MnVO3-II by r2SCAN+U -> mean atomic volume 10.0 Å^3/atom
K2SO4 (Pnma) by HSE06 hybrid DFT -> calculated band gap 7.37 eV
Ca1 Si1 Sr1 (Pnma, orthorhombic) by LAK -> calculated minimum vertical gap between the valence and conduction bands 0.85 eV, calculated energy gap including spin-orbit interaction 0.83 eV
Cs3AuSn4 (Pmmn), (110) surface by r2SCAN meta-GGA -> IP 2.11 eV
La3 Mn4 Sn4 (121) surface (Immm, orthorhombic) by r2SCAN meta-GGA -> specific surface energy 0.91 J/m2
orthorhombic MnFeP by r2SCAN meta-GGA -> heat of formation -0.50 eV/atom
O5 Sc2 Ti1 (023) surface (Cmc2_1, orthorhombic) by r2SCAN meta-GGA -> specific surface energy 1.05 J/m2
Cr2 Cu1 O4 (I4_1/amd, tetragonal) by r2SCAN+U+rVV10 (remark: the magnetic order is undecided) -> maximum local moment m_max 2.41 μB, magnetisation μ_0M 0.82 T, energetic preference for ferromagnetism over the lowest-lying alternative ordering -91 meV per magnetic atom [observed: ordered moment 2.61 μB (for Cr, the total of its ferrimagnetic and antiferromagnetic components, at 2 K, by neutron diffraction, on a powder), net moment 0.104 μB/atom (at 2 K, by SQUID magnetometry, on a powder)]
B1 Ce2 Pt2 Rh4 (P4/mmm, tetragonal) by r2SCAN meta-GGA -> shear elastic modulus 57 GPa, Young's modulus 154 GPa
K2HgSnSe4 (I-42m) by r2SCAN meta-GGA -> B_0 23 GPa
Cd1 Cu2 Ge1 S2 Te2 (C2, monoclinic) by AMSET (on r2SCAN's bands) -> μ_e in the photovoltaic cell 1286.2 cm²/(V s), hole mobility (μ_h) of the cell's absorber 126.3 cm²/(V s)
Ni2Ge (Pnma) by G0W0 from HSE06 with spin-orbit coupling -> E_inv (G0W0, negative for inverted bands) -1.64 eV, G0W0 class margin 0.85 eV
Li1 O2 Ti1 (001) surface (I4_1/amd, tetragonal) by r2SCAN meta-GGA -> WF 2.27 eV
Pb4Ti2Sb2O13 (P1) by HSE06 hybrid DFT -> calculated minimum vertical gap between the valence and conduction bands 3.20 eV
CoNi3 (P63/mmc) by PBEsol+DMFT at 600 K with a fixed double counting -> spectral weight on magnetic ions normalised to the total at the poorer edge of the DMFT energy gap, assigned 0 if there is no gap or a broad band sets it 0.00 %, DMFT average long-lived local moment per Co atom 1.24 μB
BaSr4O5 (R-3m) by r2SCAN+U -> shear elastic modulus 54 GPa, Young's modulus 134 GPa
Fe7 O18 Ti5 (P1, triclinic), transition: Curie by HSE06 fit to orders -> mean-field Curie temperature from HSE06 energy mapping 309 K, θ_CW (HSE06, fit to magnetic configurations) -127 K, magnon bandwidth from HSE06 energy mapping 55 meV, HSE06 spin wave stiffness coefficient from exchange constants fitted to spin configurations 44 meV Å²
Bi2 O5 (C2/c, monoclinic) by r2SCAN meta-GGA -> mean atomic volume 13.5 Å^3/atom
K3 Na1 O8 Ru2 (P-3m1, trigonal) by r2SCAN meta-GGA -> maximum local moment m_max 0.78 μB, magnetisation μ_0M 0.00 T, energetic preference for ferromagnetism over the lowest-lying alternative ordering -6 meV per magnetic atom
Ge1 S2 Tl1 (Pnma, orthorhombic) by r2SCAN+rVV10 -> B_0 24 GPa
Ti4PdCu (P4/mmm) by OFR2 -> net magnetization 0.00 Bohr magnetons per atom
In1 Sc1 Te3 (Cmc2_1, orthorhombic) by optB86b-vdW -> mean atomic volume 32.6 Å^3/atom
Br1 Ca6 H2 N3 (P-3m1, trigonal) by r2SCAN meta-GGA -> mean atomic volume 17.4 Å^3/atom
As7 Ga8 P1 (F-43m, cubic) by HSE06 hybrid DFT -> calculated energy gap including spin-orbit interaction 1.32 eV, ρ_calc 5.11 g/cm³, E_hull (compound itself excluded from the hull) 4 meV per atom